Computed values

[DFT (PBEsol)] YScGaN3 in Imm2: mean atomic volume = 11.8 Å3/atom
[r²SCAN+SOC] La2Pd4Al3Si in P-4m2, +2.4% biaxial strain parallel to (100): mean atomic volume = 19.9 Å3/atom
[PET-OMat-S (machine-learned potential)] MgV2Se4 in C2/m: mean atomic volume = 19.5 Å3/atom
[PET-OMAD-S (machine-learned potential)] HfHgS2 in R-3m: mean atomic volume = 23.6 Å3/atom
[EAM (force field)] Fe4PtPd in F-43m, uniaxial [001] strain of -1%: mean atomic volume = 12.5 Å3/atom
[MACE-MPA-0 (machine-learned potential)] AgSn2Sb in R-3m: mean atomic volume = 26.8 Å3/atom
[hybrid DFT (HSE06)] Ga2Al4N3P3 in Cm, -1% biaxial strain parallel to (100): mean atomic volume = 14.8 Å3/atom
[DFT (r2SCAN)] SrMgPt4Sn2 in R-3m: mean atomic volume = 20.2 Å3/atom
[r²SCAN+D3(BJ)] Cs2O in R-3m: mean atomic volume = 33.2 Å3/atom
[DFT (PBEsol)] Ga2Te5 in C2/m: mean atomic volume = 29.2 Å3/atom
[PET-MAD-S 1.6 (machine-learned potential)] Ti2Pd3NiGe3 in Amm2, -1.5% biaxial strain parallel to (001): mean atomic volume = 14.9 Å3/atom
[DFT (PBEsol)] SrFeRuO6 in P312 (remark: doubtful): mean atomic volume = 12.8 Å3/atom
[DFT (r2SCAN)] Li3PSe4 in Pmn2_1: mean atomic volume = 23.2 Å3/atom
[DFT (r2SCAN)] USi2 in P6/mmm (remark: doubtful: the cell's symmetry or starting geometry may have kept it from a lower structure): mean atomic volume = 16.2 Å3/atom; vs experiment: USi2 (I41/amd): volume 18.14 Å³/atom (diffraction)
[rVV10] C2H6Hg in P2_1/c, at 0.5 GPa: mean atomic volume = 10.2 Å3/atom
[vdW-DF-cx] SiH4 in I-43m: mean atomic volume = 14.7 Å3/atom
[DFT (PBEsol)] Cs3RbO2 in P-4m2: mean atomic volume = 28.3 Å3/atom
[DFT-LDA] RuCuAl4 in C2/m: mean atomic volume = 13.5 Å3/atom
[DFT (PBEsol)] C4H7BrINTe2 in Cc, uniaxial [001] strain of +2%: mean atomic volume = 16.1 Å3/atom
[DFT (PBEsol)] Pt7Ag in Fm-3m: mean atomic volume = 15.1 Å3/atom
[r²SCAN+rVV10] MoSi2-type Cr2Al, uniaxial [100] strain of -1%: mean atomic volume = 12.2 Å3/atom
[DFT (PBEsol)] Al3B3Sb4As2 in P3m1: mean atomic volume = 21.5 Å3/atom
[PET-OMAD-S (machine-learned potential)] BeCd3S4 in I-42m, uniaxial [110] strain of +1%: mean atomic volume = 21.6 Å3/atom
[SevenNet-0 (machine-learned potential)] AuSe in I4/m: mean atomic volume = 27.6 Å3/atom; vs experiment: AuSe (C2/m): volume 23.02 Å³/atom (diffraction)